Compound & Space group & Functional & Average volume per atom [Å³/atom] & experiment \\
\hline
YAgGa intermetallic & P$\bar{6}$m2 & r²SCAN & 21.1 & - \\
YCuTe2 & Pnma & r2SCAN+rVV10 & 27.9 & - \\
Y5As4Se & Immm & r²SCAN & 24.5 & - \\
YRh$_{2}$P$_{2}$ (yttrium rhodium phosphide) & P4/nmm & r²SCAN & 15.9 & - \\
Mg4Pd7Ga6 & Im-3m & r²SCAN & 16.1 & - \\
NiPd intermetallic & Cmcm & r²SCAN & 12.9 & - \\
Ac3Cu2RuO9 & C2/m & r2SCAN+U & 12.8 & - \\
ScPd5Zn2 & I4/mmm & r²SCAN & 14.9 & - \\
ScAlPo$_{3}$ & Ama2 & r2SCAN+rVV10 & 35.7 & - \\
V$_{5}$Mn$_{6}$Al intermetallic & Immm & r²SCAN & 13.3 & - \\
La6Pt4Sn & Cmcm & r²SCAN & 30.0 & - \\
FeRh$_{3}$Pt$_{2}$ intermetallic & P4/mmm & r²SCAN & 14.1 & - \\
TiPdCu intermetallic & I4mm & r²SCAN & 14.2 & - \\
PbCdTeO$_{6}$ & P$\bar{3}$1c & r²SCAN & 13.4 & - \\
ScWSi (scandium tungsten silicide) & Pnma & r²SCAN & 16.9 & - \\
Hf$_{3}$Co$_{8}$Zn intermetallic & R3m & r²SCAN & 13.2 & - \\
NaTlIn$_{2}$Br$_{8}$ (sodium thallium indium bromide) & R32 & r2SCAN+rVV10 & 33.7 & - \\
NbNi$_{8}$RhAl$_{2}$ intermetallic & P4/mmm & r²SCAN & 11.6 & - \\
C$_{12}$H$_{8}$N$_{2}$NaO$_{8}$P & P$\bar{1}$ & r2SCAN+rVV10 & 10.1 & - \\
RbTlSiS3 & C2/m & r2SCAN+rVV10 & 27.7 & - \\
K$_{3}$Cu$_{8}$Se$_{6}$ (potassium copper selenide) & C2/m & r²SCAN & 20.2 & volume = 20.26 Å³/atom (150 K, diffraction) \\
LiV(HPO$_{4}$)(PO$_{4}$) & P2$_{1}$ & r2SCAN+U & 10.4 & - \\
weberite-type Pr$_{3}$NbO$_{7}$ & - & r²SCAN & 14.7 & - \\
ε-Mg$_{23}$Al$_{30}$ & - & r²SCAN & 18.9 & - \\